Formula  Symmetry  System  Method  Remark  Cell volume per atom [Å³/atom]  expt.
TaCo  Pm-3m, #221  -  MS2  not the ground state  14  -
Ni<sub>2</sub>Co<sub>7</sub>  Immm, #71  -  EAM (force field)  -  11  -
GdOCl  P4/nmm  -  DFT-r2SCAN  -  17  -
La8Pt2Se2TeS3  C2/m  -2.25% biaxial strain in the (100) plane  DFT-PBEsol  -  26  -
rock-salt RbCl  Fm-3m, #225  -  SevenNet-0 (machine-learned potential)  -  38  volume = 35.60 Å³/atom (diffraction)
YGe3  Cmcm  at 6 GPa  DFT-r2SCAN  -  19  -
Ag  R-3m, #166  -  DFT-HSE06  -  18  Ag (Fm-3m): volume = 16.87 Å³/atom (diffraction)
UNi4Al  F-43m  -  LDA+SOC  -  13  -